Computed values

| formula | space group | system | experimental value | theory | remark | result |
|---|---|---|---|---|---|---|
| CoSb₃ skutterudite | - | neutral antisite antimony on the cobalt sublattice, 32-atom supercell, Sb-rich conditions | - | DFT-PBE | - | formation energy 2.8 eV |
| LaSH | P4/nmm, No. 129 | (100)-oriented surface, d_slab = 16.3 Å | - | DFT-r2SCAN | - | electron affinity 3.0 eV |
| ZnS | P42/mnm | neutral Zn vacancy, 32-atom cell | - | DFT-PBEsol | doubtful | net spin moment of the cell 0.400 μB; largest spin moment on one atom 0.036 μB |
| NbTi₃O₈ | P2/m, No. 10 | neutral oxygen-site vacancy (site 2 of 4), calculated in a cell of 24 atoms | - | GFN1-xTB (tight binding) | - | density of states within about 0.4 eV of the Fermi level 0.548 states/eV per atom |
| CsNiCl₃ | P6₃/mmc, No. 194 | neutral cesium-site vacancy, calculated in a cell of 30 atoms | - | DFT-PBEsol | - | net spin moment of the cell 11 μB; largest spin moment on one atom 1.278 μB |
| Li₄ZrTiO₆ | C2, No. 5 | - | - | DFT (LDA) | doubtful: it includes the strain energy of another functional's geometry | energy of mixing from Li2ZrO3 and Li2TiO3 in the C2/c structure 4.400 meV/atom |
| wurtzite CdTe | - | (11-20)-oriented surface, d_slab = 11.5 Å | - | DFT-PBEsol | - | surface energy 0.2 J/m2 |
| fluorite-type NiSi₂ | - | (111)-oriented surface, d_slab = 9.4 Å | - | DFT-PBE | - | mean distance to the nearest neighbour 2.330 Å; distance between the film's outermost nuclei 7.612 Å; shortest distance between two atoms 2.320 Å |
| CdZnTiSe₄ | I-4, No. 82 | with -3% equibiaxial strain applied parallel to (001) | - | DFT-PBEsol | - | lattice constant a 5.401 Å; lattice constant c 11.80 Å |
| fcc Cu | - | - | - | DFT (LDA) | - | density of states within about 0.2 eV of the Fermi level 0.302 states/eV per atom; mean Fermi velocity 11.02 10⁵ m/s |
| rhombohedral WS₂ | - | two-dimensional (2D) nanosheet, 3L | WS2 (R3m): ionisation energy = 5.74 eV (film, 1 layer) | rev-vdW-DF2 | doubtful | ionization potential 5.5 eV |
| Ta₂NbCN₂ | Amm2, No. 38 | (010)-oriented surface, d_slab = 18.5 Å | - | DFT-PBE | - | surface energy 3.1 J/m2 |
| Be₄NiSi | F-43m, No. 216 | zinc on the beryllium site, 1 out of 16 | - | DFT-PBEsol | doubtful | density of states within about 0.4 eV of the Fermi level 0.262 states/eV per atom |
| γ-TiAl | P4/mmm, No. 123 | (101)-oriented surface, d_slab = 6.9 Å | - | MEAM (force field) | - | surface energy 1.5 J/m2 |
| CoRhAgCu | P1, No. 1 | - | - | DFT-r2SCAN | - | density of states within about 0.4 eV of the Fermi level 0.592 states/eV per atom; spin polarisation near the Fermi level -42.42 %; largest spin moment on one atom 2.156 μB |
| β-tin-type InSb | I-4m2, No. 119 | (100)-oriented surface, d_slab = 14.5 Å | - | PBE+D3(BJ) | - | density of states within about 0.2 eV of the Fermi level 0.472 states/eV per atom |